Ti2NbMoN4 (P-6m2) by PET-OMAD-S (machine-learned potential) (remark: without LO-TO splitting) -> highest zone-center phonon 604 cm⁻¹
ordered In0.5Ga0.5Sb (P-4m2), +1.8% [110]/[001] shear strain by r2SCAN (remark: without LO-TO splitting) -> highest zone-center phonon 211 cm⁻¹
YCuSn (P6_3mc) by r2SCAN (remark: without LO-TO splitting) -> highest zone-center phonon 195 cm⁻¹
Ag2AlBSe4 (I-4) by r2SCAN (remark: without LO-TO splitting) -> highest zone-center phonon 537 cm⁻¹
Ti5WZn2 (I4/mmm) by PBEsol (remark: without LO-TO splitting) -> highest zone-center phonon 262 cm⁻¹
Ba2CuAuO4 (P4/mmm), under biaxial strain of -3% in the (100) plane by SevenNet-0 (machine-learned potential) (remark: without LO-TO splitting) -> highest zone-center phonon 618 cm⁻¹
SnPb2CGe2 (I-4m2) by PBEsol (remark: without LO-TO splitting) -> highest zone-center phonon 406 cm⁻¹
YAuO2 (P63/mmc) by PBEsol (remark: without LO-TO splitting) -> highest zone-center phonon 684 cm⁻¹
Y2In2Se5S (Cm), uniaxial strain ε = -1.5% along [001] by PET-OMat-S+D3(BJ) (machine-learned potential) (remark: without LO-TO splitting) -> highest zone-center phonon 285 cm⁻¹
SrRuIrGa2 (I-4m2) by HSE06 (remark: without LO-TO splitting) -> highest zone-center phonon 263 cm⁻¹
SnCSi (Imm2) by SevenNet-l3i5 (machine-learned potential) (remark: without LO-TO splitting) -> highest zone-center phonon 607 cm⁻¹
HfZrO4 (I-4m2) by r2SCAN (remark: without LO-TO splitting) -> highest zone-center phonon 637 cm⁻¹
α-Si3N4 (P31c), +6.75% shear strain between [0001] and [11-20] by PBEsol (remark: without LO-TO splitting) -> highest zone-center phonon 1017 cm⁻¹; vs experiment: unstrained Si3N4 (P31c): highest zone-centre phonon = 1034 cm⁻¹ (powder, Raman spectroscopy at room temperature)
Hf2S (dihafnium sulfide) (P6_3/mmc), uniaxial strain ∥ [11-20]: +2.4%, transverse dimensions constant by SevenNet-l3i5 (machine-learned potential) (remark: without LO-TO splitting) -> highest zone-center phonon 315 cm⁻¹
Bi3InSe3Te3 (R3m) by PET-MAD-S 1.6+D3(BJ) (machine-learned potential) (remark: without LO-TO splitting) -> highest zone-center phonon 172 cm⁻¹
MgZn5S3Se3 (P3m1), under biaxial strain of +1.2% in the (0001) plane by r2SCAN (remark: without LO-TO splitting) -> highest zone-center phonon 358 cm⁻¹